We ran DFT-r2SCAN on TiV2C2 [Fddd] and found that its compression modulus is 210 GPa.
When AuRbO2 [Cmcm] is calculated with DFT-r2SCAN, the compression modulus is 33 GPa.
When Mg3RuO4 [I-43m] is calculated with DFT-r2SCAN, the compression modulus is 186 GPa.
We ran DFT-r2SCAN on NaIrO3 [Cmcm] and found that its compression modulus is 110 GPa.
When Mg2V2O7 [C2/m] is calculated with r2SCAN+U, the compression modulus is 115 GPa.
When TiO2 [Pbca] is calculated with DFT-r2SCAN, the compression modulus is 206 GPa. As measured, TiO2 (rutile, P42/mnm) has a bulk modulus of 215.5 GPa (adiabatic, ultrasonic).
We ran DFT-r2SCAN on Mg17YCa [R3m] and found that its compression modulus is 38 GPa.
When Tl2S3 [R-3m] is calculated with r2SCAN+rVV10, the compression modulus is 41 GPa.
When dolomite (CaMgC2O6) is calculated with r2SCAN+U, the compression modulus is 99 GPa. Experimentally, it has a bulk modulus of 94.9 GPa (dolomite).
When CuTl3Br6 [P21/c] is calculated with r2SCAN+U+rVV10, the compression modulus is 29 GPa.
We ran r2SCAN+rVV10 on SiS2 [C2/c] and found that its compression modulus is 18 GPa.
When GaCu [Pnma] is calculated with DFT-r2SCAN, the compression modulus is 110 GPa.
We ran DFT-r2SCAN on Ga23BeRu8 [C2/m] and found that its compression modulus is 122 GPa.
We ran DFT-r2SCAN on Pt6Ni10SiTe31 [P3m1] and found that its compression modulus is 42 GPa.
We ran r2SCAN+rVV10 on Ti2YRbO6 [P4/mmm] and found that its compression modulus is 90 GPa.
We ran r2SCAN+rVV10 on scheelite HoAsO4 and found that its compression modulus is 174 GPa.
We ran DFT-r2SCAN on Nb3CoBa4O12 [R-3m] and found that its compression modulus is 145 GPa.
When ZrAs2 [Pnma] is calculated with DFT-PBEsol, the compression modulus is 122 GPa.
We ran DFT-r2SCAN on Pd4LaAs2 [P42/mnm] and found that its compression modulus is 136 GPa.
When BeZnSe2 [Pna21] is calculated with DFT-r2SCAN, the compression modulus is 72 GPa.
When Mg2CoNiIr2 [Ama2] is calculated with DFT-r2SCAN, the compression modulus is 163 GPa.
We ran DFT-r2SCAN on BiScO3 [Pnma] and found that its compression modulus is 92 GPa.
When orthorhombic MgSiN2 [Pna21] is calculated with DFT-r2SCAN, the compression modulus is 186 GPa. As measured, MgSiN2 (Pna21) has a bulk modulus of 184 GPa (powder).
When Y2Ba3O6 [R-3c] is calculated with DFT-r2SCAN, the compression modulus is 81 GPa.